Calculated properties

Crystal & Space group & System & measured & Theory & Remark & Highest optical phonon frequency at Γ [cm-1] \\
\hline
VN & P63/mmc & - & - & PET-OMat-S (machine-learned potential) & without LO-TO splitting & 671 \\
AlAs & - & under 4 GPa pressure & AlAs (zinc blende, F-43m) at ambient pressure: highest zone-centre phonon 363 cm⁻¹ (Raman) & DFT-PBE & without LO-TO splitting & 368 \\
RuCuAl & No. 216 & - & - & PET-OMat-S (machine-learned potential) & without LO-TO splitting & 280 \\
ordered Sc0.5In0.5N & No. 123 & - & - & DFT-PBEsol & without LO-TO splitting & 517 \\
Al4GeO8 & No. 12 & - & - & SevenNet-l3i5+D3(BJ) (machine-learned potential) & without LO-TO splitting & 874 \\
TaS2 & - & freestanding sheet, both in-plane lattice constants changed by +1.5% & - & PET-MAD-S 1.6 (machine-learned potential) & without LO-TO splitting & 352 \\
InS & R3m & on the lattice of InSe & unstrained InS (Pnnm): highest zone-centre phonon 317.6 cm⁻¹ (single crystal, 300 K, Raman scattering) & r²SCAN+rVV10 & without LO-TO splitting & 267 \\
DyAl & No. 221 & - & - & PET-OMat-S (machine-learned potential) & without LO-TO splitting & 215 \\
sulvanite-type Cu3TaS4 & - & - & Cu3TaS4 (P-43m): highest zone-centre phonon 413 cm⁻¹ (nanostructure, Raman) & DFT-PBE & without LO-TO splitting & 409 \\
LuIn3 & Pm-3m & - & - & DFT-PBEsol & without LO-TO splitting & 143 \\
Au2Ag7Sn3 & No. 38 & - & - & PET-OMAD-S (machine-learned potential) & without LO-TO splitting & 162 \\
Mg2ZnCl6 & C2/m & +1% biaxial strain in the (001) plane & - & PBE+D3(BJ) & without LO-TO splitting & 318 \\
Ca3AsSb & No. 25 & +2% biaxial strain parallel to (001) & - & DFT-PBE & without LO-TO splitting & 233 \\
BaPd2P2 & No. 123 & - & - & CHGNet 0.3.0 (machine-learned potential) & without LO-TO splitting & 297 \\
RuO2 & No. 136 & +1% [001] uniaxial strain, lateral dimensions fixed & unstrained RuO2 (rutile, P42/mnm): highest zone-centre phonon 716 cm⁻¹ (single crystal, B2g, highest of Raman-active modes only, Raman scattering) & PET-MAD-S 1.6 (machine-learned potential) & without LO-TO splitting & 694 \\
CoCuIn & No. 156 & - & - & MACE-MPA-0 (machine-learned potential) & without LO-TO splitting & 195 \\
BC8 Si & - & +1.5% biaxial strain parallel to (001) & unstrained Si (diamond, Fd-3m): highest zone-centre phonon 519.5 cm⁻¹ (Raman) & DFT-PBE & without LO-TO splitting & 430 \\
CuBiNCl & No. 160 & - & - & DFT (LDA) & without LO-TO splitting & 370 \\
rock-salt CaSe & No. 225 & - & highest zone-centre phonon 168 cm⁻¹ (single crystal, infrared reflection) & DFT-PBE & without LO-TO splitting & 170 \\
1T-TiS2 & P-3m1 & +2% biaxial strain in the (0001) plane & - & GFN1-xTB (tight binding) & doubtful: it relaxed to a cell whose proportions differ from the given one's by over 8%; without LO-TO splitting & 305 \\
Ca3SiSe & No. 74 & -3% (001) biaxial strain, out-of-plane dimension fixed & - & DFT (r2SCAN) & without LO-TO splitting & 315 \\
Al2PAs & P-4m2 & +3.6% shear strain between [100] and [001] & - & DFT-PBE & without LO-TO splitting & 407 \\
ordered Si0.5Ge0.5 & No. 225 & - & Si0.5Ge0.5 (diamond-type random alloy, Fd-3m): highest zone-centre phonon 490 cm⁻¹ (film, 300 K, Raman scattering) & DFT-PBEsol & without LO-TO splitting & 209 \\
ordered Hf0.125Zr0.5Ti0.375Si & No. 6 & - & - & PET-MAD-S 1.6 (machine-learned potential) & without LO-TO splitting & 419 \\